Computed values

formula & symmetry & system & functional & remark & result & expt. \\
\hline
H$_7$LaMg$_2$ & P4$_1$2$_1$2, #92 & - & HSE06 & - & calculated least direct gap 3.94 eV & - \\
Mo$_3$S$_4$Zn & P1, #1 & - & r2SCAN & - & volume 17.8 Å³ per atom & - \\
MnV2O4 & I41/a & start: r²SCAN & spin-polarised G₀W₀@r2SCAN & - & margin from the conduction edge up to the lowest empty d level by G0W0 from r2SCAN 0.00 eV & - \\
Ge$_2$O$_5$Sr & P$\bar{1}$, #2 & - & HSE06 & - & formation energy -2.11 eV per atom & - \\
K3AsO3S & R3c & - & HSE06 & - & calculated band gap 4.76 eV & - \\
Co2N & Fd-3m & - & r2SCAN & - & formation energy 0.32 eV per atom & - \\
Li6Fe3Sc5S14 & P3m1 & - & r2SCAN & the magnetic order is undecided & magnetic moment 0.15 μB per atom & - \\
Mn$_2$Si$_2$Th & I4/mmm, #139 & - & r2SCAN & - & largest atomic moment 3.35 μB; magnetisation 0.00 T; size of the spin polarisation at Fermi level 0.0 %; lead of parallel spins over the best other order -106 meV per magnetic atom & ordered moment 1.75 μB (tetragonal, for Mn) \\
ordered Ga$_{0.5}$Al$_{0.5}$N & I$\bar{4}$2d, #122 & - & PBE & - & formation energy -0.89 eV per atom & - \\
GeTeZr & I4/mmm, #139 & - & r2SCAN & - & calculated band gap 0.00 eV & GeTeZr (tetragonal ZrSiS-type (PbFCl-type), P4/nmm): band gap 0 eV (metallic, no gap) \\
Ca2LuI6 & P2/m & - & r2SCAN+rVV10 & - & density 4.86 g/cm³; cohesive energy 3.60 eV/atom & - \\
BaCl$_6$Pb$_2$ & P$\bar{6}$2m, #189 & - & G₀W₀@r2SCAN (with r2SCAN's spin-orbit coupling added) & - & calculated least direct gap by G0W0 with spin-orbit coupling 4.63 eV; calculated excess of the least direct gap over the band gap by G0W0 with spin-orbit coupling 0.10 eV & - \\
Mo$_2$S$_4$V & C2/m, #12 & - & PBE & - & magnetic moment 0.00 μB per atom & - \\
LaMnN$_3$Si & Cm, #8 & transition: Néel & r2SCAN linear response, Monte Carlo & - & Néel temperature by linear response 461 K & - \\
Lu2Zr3Ga4 & Cmcm & - & r2SCAN & - & formation energy -0.56 eV per atom & - \\
CuLaOS & P4/nmm, #129 & - & HSE06 & - & calculated band gap 2.87 eV & band gap 3.14 eV (tetragonal, direct) \\
Cl$_7$MnW & P1, #1 & - & r2SCAN+rVV10 & - & formation energy -1.27 eV per atom & - \\
ClHOSr & P6$_3$mc, #186 & - & r2SCAN+rVV10 & - & density 3.19 g/cm³; cohesive energy 4.51 eV/atom & - \\
Ca$_3$I$_4$Pt & P$\bar{3}$m1, #164 & - & r2SCAN+rVV10 & the crystal is unstable & energy to give off solid I 1.59 eV per I atom & - \\
RbMg(CO3)F & P-6c2 & - & HSE06 & - & formation energy -2.33 eV per atom & - \\
B$_2$CaH$_8$ & P$\bar{4}$2m, #111 & - & r2SCAN & - & density 1.10 g/cm³; cohesive energy 3.38 eV/atom & B2CaH8 (phase not stated): density 1.069 g/cm³ \\
CdInPt$_4$Tm$_2$ & P4/mmm, #123 & - & PBE & - & density 14.58 g/cm³; energy above competing phases 32 meV/atom; states at Fermi level 0.46 per eV per atom & - \\
Al$_2$CeLaO$_6$ & R32, #155 & - & r2SCAN & - & formation energy -3.59 eV per atom & - \\
LiSrCoO$_{3}$ & P4/mmm & - & r2SCAN+U & - & volume 11.9 Å³ per atom & - \\